Computed values

We ran r2SCAN shifted to the HSE06 gap on Ba2SiO4 [P21/m, no. 11] and found that its refractive index for 589 nm light polarised parallel to the b-axis is 1.75, its principal index of refraction at λ = 589 nm with vibration direction 52° from c is 1.75 and its refractive index at 589 nm in a direction 37° from the a axis is 1.77. When Ba2SiO4 (Pnma) is measured, the refractive index is 1.83 (at 589 nm, greatest principal value, immersion).
We ran r2SCAN on La2ScPd4Sn3 [P-4m2, no. 115] and found that its unscreened Drude plasma frequency ħω_p is 3.01 eV, its minimum principal-axis bare plasma energy ħω_p,min is 1.96 eV, its first (lowest) plasmon energy is 12.58 eV, its −ε′/ε″ (633 nm) is 0.12, its percentage of solar radiation absorbed by an opaque slab is 46 % and its visible light transmittance of a 10 nm film is 36 %.
When CdMn2I6 [C2/m, no. 12] is calculated with r2SCAN+U+rVV10, the in-plane conduction-band effective mass is 2.4 m₀, the electron DOS effective mass is 3.5 m₀, the effective density of states for electrons at room temperature is 1.6e+20 per cm³, the energy difference from the first conduction band to the next with the same spin is 0.07 eV, the valence-band hole effective mass is 2.1 m₀ and the in-plane mh* is 1.6 m₀.
When ScMn6Sn2Ge4 [P6/mmm, no. 191] is calculated with r2SCAN, the Fermi-level density of states is 0.33 per eV per atom.
When Cs2MgZnP2 [Ibam, no. 72] is calculated with r2SCAN+rVV10, the atomic volume is 27.1 Å^3/atom.
We ran r2SCAN+rVV10 on KGdZnSe3 [Cmcm] and found that its Vzz(K) is -0.134 ×10²¹ V/m², its (Vxx − Vyy)/Vzz at the K site is 0.60, its magnitude of e²qQ/h at the K site is 0.195 MHz, its highest pure quadrupole resonance frequency of potassium is 0.103 MHz, its Vzz(Gd) is 7.63 ×10²¹ V/m² and its (Vxx − Vyy)/Vzz at the Gd site is 0.17.
When C28H30N4O4 [P-1, no. 2] is calculated with r2SCAN+rVV10, the electron effective mass at 8° from the c axis is 1.2 m₀, the me* at 19° from the (100) plane normal is 5.0 m₀ and the electron effective mass me* (19° off the b-axis) is 17 m₀.
We ran r2SCAN on Zr5Ti4Ir4 [I4/m] and found that its absorption cross section per unit volume of a small sphere in water from 400 to 700 nm is 14 μm²/μm³ and its absorption cross section per unit volume of a small sphere in water from 700 to 1350 nm is 5.3 μm²/μm³.